First-principles data

1. In3AlP2As2 in R3m: PET-OMat-S (machine-learned potential) volume 26.5 Å³ per atom
2. Si2GeSn in P-4m2, ε_biax = -1% in the (001) plane: GGA-PBE computed smallest direct gap 0.279 eV
3. ScAl4BN6 in P3m1, constrained to the GaAl4BN6 lattice: GGA-PBE mean electron effective mass 1.30 electron masses
4. wurtzite GaN in P63mc, +3.6% biaxial strain in the (0001) plane: HSE06@PBE computed band gap 2.38 eV [experiment: unstrained GaN (wurtzite, P63mc): band gap 3.4 eV (at Γ)]
5. TiW2MoS8 in P3m1, +1.5% uniaxial strain parallel to [11-20]: revTPSS density of states within about 0.4 eV of the Fermi level 0.132 states/eV per atom
6. ReMoO6 in P4212: GGA-PBEsol volume 13.2 Å³ per atom
7. GeAs2S2Te2 in Imm2: PET-OMat-S (machine-learned potential) volume 25.5 Å³ per atom
8. CoTi in Pm-3m: r²SCAN density of states within about 0.2 eV of the Fermi level 0.596 states/eV per atom, mean Fermi velocity 4.196 10⁵ m/s, shear modulus (Hill average) 88.92 GPa, Young's modulus (Hill average) 225.2 GPa, elastic constant C11 274.0 GPa, elastic constant C12 104.2 GPa [experiment: shear modulus 54 GPa, Young's modulus 143 GPa, C11 203 GPa (rectangular parallelepiped resonance), C12 129 GPa (rectangular parallelepiped resonance)]